La₂Ru₄Si₃GeN₂ in Amm2 by BEEF-vdW => volume 17 Å³ per atom
MnFeB₂ in Amm2, +3% biaxial strain in the (001) plane by MACE-MPA-0 (machine-learned potential) => volume 8 Å³ per atom
Cu7Si in Fm-3m, -0.5% uniaxial strain along [110] by r²SCAN => volume 11 Å³ per atom
LiSiNO in Pmmn, on the lattice of LiTiNO by GW (G0W0@HSE06) => computed smallest direct gap 5.077 eV
zinc-blende GaAs in F-43m by MS2 => volume 23 Å³ per atom; vs observed: volume 22.59 Å³/atom (diffraction)
Li₆AsO₅I in F4̄3m by r2SCAN+D3(BJ)-ATM => static dielectric constant 8
Ba₂PdCuP₂ in P6̄m2 by PBEsol => resistivity times mean free path, ρλ (in the basal plane) 20.63 10⁻¹⁶ Ω m², resistivity times mean free path, ρλ (along c) 5510 10⁻¹⁶ Ω m², Poisson's ratio (Hill average) 0.281, longitudinal speed of sound in a polycrystal 4.434 km/s, transverse speed of sound in a polycrystal 2.449 km/s, elastic Debye temperature 285.6 K
La3Y3InGa2Ge3 in C2, +3% biaxial strain in the (001) plane by PBEsol => density of states within about 0.4 eV of the Fermi level 0.789 states/eV per atom, energy relative to the unstrained cell 19.72 meV/atom, mean in-plane stress, positive in tension 3.862 GPa